First-principles data

Formula  Space group  System  Functional  Remark  Result  experiment
ordered W<sub>0.5</sub>Mo<sub>0.5</sub>  R3, #146  -  PET-OMat-S (machine-learned potential)  -  volume 16.2 Å³/atom  -
wurtzite MgO  -  +1.5% biaxial strain in the (11-20) plane  PBEsol  -  ε<sub>⊥</sub> (normal to the (11-20) plane) -1.476 %  -
ε-InSe  -  -3% biaxial strain in the (0001) plane  PBE+D3(BJ)  without LO-TO splitting  highest Γ-point phonon frequency 236 cm-1  unstrained InSe (P-6m2): highest zone-centre phonon 226 cm⁻¹ (Raman scattering)
GeBi<sub>4</sub>Te<sub>7</sub>  P-3m1, #164  +2% biaxial strain in the (0001) plane  rev-vdW-DF2  doubtful: the gap is so narrow that the bands may be inverted  hole effective mass m<sub>h</sub>* harmonically averaged over directions 0.080 m0  -
Al3Ta3N8  Pm  -0.75% biaxial strain in the (001) plane  PBEsol  -  electron band mass 0.92 m0  -
ZrCo<sub>2</sub>PbO<sub>6</sub>  P4/mmm, #123  -  PBE  doubtful: it includes the strain energy of another functional's geometry  formation energy per atom -1.56 eV atom⁻¹  -
anatase HfO<sub>2</sub>  I4<sub>1</sub>/amd, #141  +0.5% biaxial strain in the (001) plane  PBEsol  -  electron band mass 0.58 m0  -
Sn<sub>4</sub>S<sub>2</sub>TeSe  Pm, #6  -2.4% biaxial strain in the (001) plane  LDA  doubtful  calculated minimum direct band gap 0.696 eV  -
Nd2TiAlO6  P4/mmm  -  MACE-MPA-0 (machine-learned potential)  not the ground state  isotropic shear modulus μ (Hill approximation) 93.97 GPa; polycrystalline Young's modulus (Hill) 241.6 GPa; C<sub>11</sub> 319.7 GPa; C<sub>12</sub> 122.5 GPa; C<sub>13</sub> 128.1 GPa; C<sub>33</sub> 292.8 GPa  -
TaYO<sub>4</sub>  P-4m2, #115  -  PBEsol  -  hole effective mass m<sub>h</sub>* harmonically averaged over directions 1.314 m0  -
ZrAs  P6<sub>3</sub>/mmc, #194  started as NiAs type  PET-OMat-S (machine-learned potential)  -  formation energy per atom -1.11 eV atom⁻¹  -
TaHf<sub>2</sub>ScO<sub>8</sub>  I-4, #82  +2% biaxial strain in the (001) plane  PBE  -  calculated minimum direct band gap 3.837 eV  -
ordered WSe<sub>1.75</sub>Te<sub>0.25</sub>  P3m1, #156  -4.5% biaxial strain in the (0001) plane, other dimensions held  PBE  -  hole effective mass m<sub>h</sub>* harmonically averaged over directions 0.619 m0  -
Ba2TiPbO6  Amm2  -  PBE  doubtful: it includes the strain energy of another functional's geometry  formation energy per atom -2.36 eV atom⁻¹  -
Al<sub>2</sub>NiTi  I4/mmm, #139  -  LDA  -  electronic DOS in a window of about ±0.2 eV centered on the Fermi energy 1.099 states/eV per atom; mean Fermi speed 2.102 10⁵ m/s; maximum local spin moment 0.000 Bohr magnetons  -
Al3GaSe6  R3  -  LDA  -  electron band mass 0.08 m0  -